At the GGA-PBEsol level, Sc₂Ge₂O₅ in P-3m1, trigonal (remark: doubtful) shows a mh* (harmonic average over directions) of 1.725 m_e.
According to GGA-PBEsol, wurtzite cadmium telluride (ε_biax = -1% in the (0001) plane) has a (0001) out-of-plane strain of 0.800 %.
According to PBE+D3, enargite-type copper selenophosphate (ε_biax = -0.5% in the (100) plane) has a calculated VBM–CBM gap of 0.2 eV. Measurements on unstrained Cu3PSe4 (Pmn21) find a band gap of 1.35 eV (optical band gap).
At the GGA-PBE level, PtVS₄ in P2/m, monoclinic (pressurized to 6 GPa) shows a calculated VBM–CBM gap of 0.0 eV.
According to r²SCAN, ordered Ta₀.₅Nb₀.₅N in Pmm2, orthorhombic (Pmm2-type order, 17% pairs of dissimilar atoms) (remark: doubtful: it includes the strain energy of another functional's geometry) has a formation energy of -1.4 eV per atom.
According to GGA-PBE, L12 Pd3Mn in Pm-3m has a density of 10.30 g/cm3, an average nearest-neighbour interatomic distance of 2.773 Å, a length of lattice vector a of 3.921 Å and an average distance from the Pd site to its 12 nearest neighbors of 2.773 Å.
According to GGA-PBE, AlGa₂In₂Sb₅ in R3m, rhombohedral (remark: without LO-TO splitting) has a highest optical phonon frequency at Γ of 301 cm-1.
At the GFN1-xTB (tight binding) level, hcp palladium in P6₃/mmc, hexagonal shows a min. optical phonon freq. at Γ (imag. as negative) of 59.29 cm-1.
According to GGA-PBEsol, zinc germanium nitride in R-3m, rhombohedral has a C33 of 427.1 GPa, a C44 of 61.92 GPa, a Poisson's ratio (Hill) of 0.288, a longitudinal sound velocity vl (polycrystalline) of 7.105 km s⁻¹, an aggregate shear-wave velocity VS of 3.874 km s⁻¹ and a θD from elastic constants of 607.8 K.
At the LAK level, cadmium metastannate in C2/m, monoclinic (ε_biax = -2% in the (001) plane) shows a calculated lowest direct band-gap energy E_dir of 1.357 eV. Measurements on unstrained CdSnO3 (Pnma) find a band gap of 3.0 eV (powder).
At the revTPSS level, Al2AsN in Cm shows a calculated lowest direct band-gap energy E_dir of 1.817 eV.
According to GGA-PBE, Mn₂CrHf₃ in Fd-3m, cubic has a length of lattice vector a of 11.66 Å.
According to r²SCAN, TiZr₃O₆Se₂ in Pm, monoclinic (pressurized to 12 GPa) has a V/N of 14 Å³/atom.
At the DFT-LDA level, Zr₂SrBaO₆ in P4/mmm, tetragonal (ε_biax = -1.5% in the (001) plane) shows a (001) out-of-plane strain of 0.741 %.
According to GGA-PBE, cubic perovskite KNiF3 in Pm-3m (-1.2% uniaxial strain along [110]) has a largest on-site spin moment of 1.537 Bohr magnetons, a strain energy of 0.677 meV per atom and an applied uniaxial stress (σ > 0 for tension) of -1.187 GPa. In the lab, unstrained KNiF3 (cubic, Pm-3m) shows an ordered moment of 2.2 μB (for Ni, 4.2 K).
At the GW (G0W0 from PBEsol) level, wurtzite aluminum nitride in P6₃mc, hexagonal (+1.5% biaxial strain parallel to (0001), zero out-of-plane strain) shows a calculated VBM–CBM gap of 5.4 eV. As measured, unstrained AlN (2H, P63mc) has a band gap of 6.2 eV (direct).
According to GGA-PBE, AlInScN₃ in P-3m1, trigonal has a total (electronic + ionic) dielectric constant of 37.
At the GGA-PBEsol level, L12 TaCo3 in Pm-3m (at 4.5 GPa) shows a N(E) within ~0.2 eV of EF of 0.961 states/eV per atom, an average band velocity magnitude at EF of 2.585 10⁵ m/s, a Drude plasma energy ħω_p averaged over directions of 4.521 eV and an orientation-averaged ρλ product of 9.188 10⁻¹⁶ Ω m².
At the r²SCAN level, AlScIn₂O₆ in I4/m, tetragonal (pressurized to 4 GPa) (remark: doubtful) shows a mh* (harmonic average over directions) of 3.465 m_e.
At the GGA-PBEsol level, HgZnSTe in P3m1 (at 4.5 GPa) (remark: without LO-TO splitting) shows a highest optical phonon frequency at Γ of 288 cm-1.
According to rev-vdW-DF2, PbSiCSn in P3m1, trigonal has a V/N of 20 Å³/atom.
At the r²SCAN level, karrooite (magnesium dititanate) (remark: doubtful) shows an electron effective mass of 1.89 m_e.
At the SevenNet-l3i5 (machine-learned potential) level, Nb₂Al₂Pb₃BaO₁₂ in I4mm, tetragonal (remark: without LO-TO splitting) shows a highest optical phonon frequency at Γ of 856 cm-1.
According to GFN1-xTB (tight binding), ordered In₀.₅Ga₀.₅N in P-4m2, tetragonal (ε_biax = -0.5% in the (001) plane) has a strain energy of 0.255 meV per atom and a mean in-plane stress (negative in compression) of -0.566 GPa.